Simulation summary

We ran DFT (r2SCAN) on Mn2FePt (space group Immm) and found that its largest atomic moment is 3.74 μB, its magnetisation is 0.00 T, its size of the spin polarisation at Fermi level is 0.0 % and its lead of parallel spins over the best other order is -164.7 meV per magnetic atom.
When GaCoSc (space group Pnma, orthorhombic) is calculated with DFT (r2SCAN), the largest atomic moment is 1.25 μB, the magnetisation is 0.00 T, the size of the spin polarisation at Fermi level is 0.0 % and the lead of parallel spins over the best other order is -54 meV per magnetic atom.
When Y7Pt3 (space group P63mc) is calculated with DFT (r2SCAN), the largest atomic moment is 0.21 μB, the magnetisation is 0.11 T, the size of the spin polarisation at Fermi level is 24 % and the lead of parallel spins over the best other order is 8 meV per magnetic atom.
When MnF4 (space group P-1) is calculated with r2SCAN+U (remark: the magnetic order is undecided), the largest atomic moment is 2.37 μB, the magnetisation is 0.00 T and the lead of parallel spins over the best other order is -3.1 meV per magnetic atom.
When NaMnS2 (space group I-42d) is calculated with DFT (r2SCAN), the largest atomic moment is 3.41 μB, the magnetisation is 0.00 T and the lead of parallel spins over the best other order is -34.2 meV per magnetic atom.
When CrInFe2S6 (space group C2/c, monoclinic) is calculated with DFT (r2SCAN), the largest atomic moment is 3.44 μB, the magnetisation is 0.00 T and the lead of parallel spins over the best other order is -187 meV per magnetic atom.
When Mn2O3 (space group Ia-3) is calculated with r2SCAN+U, the largest atomic moment is 3.49 μB, the magnetisation is 1.76 T, the size of the spin polarisation at Fermi level is 100 % and the lead of parallel spins over the best other order is 13 meV per magnetic atom. When Mn2O3 (Pbca) is measured, the ordered moment is 3.5 μB (for Mn, 2 K, neutron powder diffraction).
We ran DFT (r2SCAN) on Fe2S3 (space group C2/m) and found that its largest atomic moment is 3.47 μB, its magnetisation is 0.00 T and its size of the spin polarisation at Fermi level is 7 %.
When Ti2UO6 (space group C2/m, monoclinic) is calculated with DFT (r2SCAN) (remark: the magnetic order is undecided), the largest atomic moment is 1.65 μB, the magnetisation is 0.21 T and the lead of parallel spins over the best other order is 0.0 meV per magnetic atom.
We ran DFT (r2SCAN) on ordered MnSb0.5As0.5 (space group P-6m2, hexagonal) and found that its largest atomic moment is 3.84 μB, its magnetisation is 1.11 T, its size of the spin polarisation at Fermi level is 5 % and its lead of parallel spins over the best other order is 25 meV per magnetic atom.
We ran DFT (r2SCAN) on Au2Pd2Gd (space group C2/m, monoclinic) and found that its largest atomic moment is 7.05 μB, its magnetisation is 0.92 T, its size of the spin polarisation at Fermi level is 1 % and its lead of parallel spins over the best other order is 4 meV per magnetic atom.
We ran DFT (r2SCAN) on CrAgF5 (space group C2/c, monoclinic) and found that its largest atomic moment is 2.19 μB, its magnetisation is 0.24 T and its lead of parallel spins over the best other order is 32 meV per magnetic atom.
We ran DFT-PBEsol on VTiAs2 (space group P-3m1, trigonal) and found that its largest atomic moment is 0.80 μB, its magnetisation is 0.00 T, its size of the spin polarisation at Fermi level is 0.0 % and its lead of parallel spins over the best other order is -5 meV per magnetic atom.
When CrCs2F4 (space group C2/m, monoclinic) is calculated with r2SCAN+U, the largest atomic moment is 2.95 μB, the magnetisation is 0.00 T and the lead of parallel spins over the best other order is -1 meV per magnetic atom.
We ran r2SCAN+U on Mn4Li5O10 (space group C2, monoclinic) and found that its largest atomic moment is 3.23 μB, its magnetisation is 0.00 T and its lead of parallel spins over the best other order is -11 meV per magnetic atom.
We ran DFT (r2SCAN) on Cu2GdI5 (space group C2/c, monoclinic) and found that its largest atomic moment is 7.00 μB, its magnetisation is 0.29 T and its lead of parallel spins over the best other order is 0.0 meV per magnetic atom.